{"compound": "In4PN3", "space_group": "P-43m, cubic", "method": "GFN1-xTB (tight binding)", "minimum optical phonon frequency ω_min at the Γ point (imaginary modes negative) [cm-1]": 65.80}
{"compound": "NbWCo6", "space_group": "P-6m2, hexagonal", "system": "FM state", "method": "PBEsol", "remark": "doubtful: the smearing may have much effect on the result", "density of states within about 0.2 eV of the Fermi energy [states/eV per atom]": 1.024, "largest atomic spin magnetic moment [μ_B]": 0.001}
{"compound": "Zr2Ta2Si3Ge", "space_group": "Pm, monoclinic", "method": "r²SCAN+SOC", "density of states within about 0.2 eV of the Fermi energy [states/eV per atom]": 0.399}
{"compound": "Sc2InGaO6", "space_group": "R3, rhombohedral", "system": "shear strain of +4.5% between the [0001] and [11-20] directions", "method": "LDA", "remark": "doubtful", "hole effective mass (harmonic mean over directions) [m₀]": 1.814}
{"compound": "ScYAl2N4", "space_group": "P4/mmm, tetragonal", "method": "PET-OMat-S (machine-learned potential)", "heat of formation [eV atom⁻¹]": -1.23}
{"compound": "B2AsSb", "space_group": "P-4m2, tetragonal", "system": "+1% isotropic strain within the (001) plane", "method": "MACE-MPA-0+D3(BJ) (machine-learned potential)", "remark": "without LO-TO splitting", "top zone-centre optical mode [cm-1]": 504}
{"compound": "beta-GeTe", "experiment": "volume = 27.16 Å³/atom (diffraction)", "method": "r2SCAN", "V/N [Å^3/atom]": 26.6}
{"compound": "CuZr", "space_group": "Cm, monoclinic", "system": "+1% isotropic strain within the (100) plane", "method": "PET-OMAD-S (machine-learned potential)", "V/N [Å^3/atom]": 16.9}